Computed values

Crystal  Space group  System  Functional  Volume [Å³/atom]  lab value
hexagonal LiAuS  P63/mmc  -  BLYP  20.4  LiAuS (Fddd): volume 18.69 Å³/atom (153 K, diffraction)
monoclinic Ge2Bi2Te5  Cm  -3% strain applied along the [010] axis  SevenNet-l3i5 (machine-learned potential)  33.0  -
Ni4HfZrSi4  Cmmm  -1% uniaxial strain along [010]  PET-OMat-S (machine-learned potential)  13.6  -
In3GaN3As  Pm  -3.6% uniaxial strain along [100]  PET-MAD-S 1.6 (machine-learned potential)  16.9  -
HfTi2NiSi4  Pm  -  PBEsol  14.8  -
orthorhombic MnCo2NiAl4  Cmmm  -  SevenNet-l3i5 (machine-learned potential)  12.1  -
antiperovskite Sc3InB  Pm-3m  P = 6 GPa  r2SCAN  19.3  Sc3InB (Pm-3m) at ambient pressure: volume 18.96 Å³/atom (diffraction)
orthorhombic Ag4CuAuIn2  Pmm2  -  SevenNet-0 (machine-learned potential)  18.2  -
hexagonal Ti3Co3Ge2Si  P-6  (0001)-plane biaxial strain: +2%  PBEsol  13.3  -
SnSiO4  Pmmm  -  PBE  10.4  -
wurtzite AlSb  -  -  PBE  30.2  AlSb (F-43m): volume 28.86 Å³/atom (diffraction)
AuPdSn2  P3m1  -  PET-OMat-S (machine-learned potential)  22.2  -
Sb4Te3Se3  Cm  -2.25% biaxial strain in the (001) plane  LDA  27.6  -
RhCu  P-6m2  -1% biaxial strain in the (0001) plane  SCAN  12.5  -
cubic SrLaZnSbO6  F-43m  -  PBEsol+U  12.6  -
L10 TiGa  -  (001)-plane biaxial strain: +1.2%  PBE  16.0  -